ReB2-type RuB2(10-10) slab (#194) by DFT (r2SCAN) -> surface formation energy 2.33 J m-2
NaCdSb (Pbca) by DFT (r2SCAN) -> density ρ 5.33 g/cm^3, energy above the convex hull of competing phases 11 meV/atom
V2S5 (#1) by time-dependent r²SCAN -> main peak position of the TDDFT energy-loss function 21.7 eV
Y4InTe3 (#65) by r²SCAN+rVV10 -> net spin moment 0.00 μ_B/atom
ZnAs2(110) slab (#14) by DFT (r2SCAN) -> surface formation energy 0.45 J m-2
Nd2Sn2O7 (Fd-3m) by DFT (r2SCAN) -> incompressibility 181 GPa [observed: bulk modulus 199 GPa (polycrystal, ultrasonic resonance)]
Ni(ClO3)2 (#14) by r²SCAN+U -> net spin moment 0.22 μ_B/atom
K2Zn3SnP4 (#8) by Boltzmann equation in r²SCAN -> fractional contribution of intermode tunnelling to κph at T = 300 K from the phonon Boltzmann equation in r2SCAN 6.20 %, max/min LTC anisotropy at 300 K (DFT-r2SCAN + BTE) 3.15, κ_lat along the lowest-conductivity axis (T = 300 K, BTE, r²SCAN) 0.99 W/mK, average phonon broadening relative to mode frequency at 300 K from the BTE with the r2SCAN functional 3.05 %, average lattice thermal conductivity at 300 K (r2SCAN) 2.3 W/mK
WAlB MAB phase by r²SCAN+rVV10 -> density ρ 10.69 g/cm^3, energy above the convex hull of competing phases -19 meV/atom, crystal binding energy relative to isolated atoms 6.47 eV per atom, electronic density of states at the Fermi level N(EF) 0.19 per eV per atom
Ti3MnCo4Sn3Sb (P-43m), double counting: fixed, bands: r2scan, kelvin: 600 by r²SCAN+DMFT at 600 K with a fixed double counting -> resistivity change with the assumed scattering rate scaled by 0.1 62 %
ordered Hg0.25Zn0.75Te (#121) by r²SCAN+rVV10 -> V/N 29.6 Å^3/atom
zircon-type ZrSiO4 by hybrid DFT (HSE06) -> calculated band gap 6.45 eV [observed: band gap 6.5 eV (body-centred tetragonal, approximate experimental value)]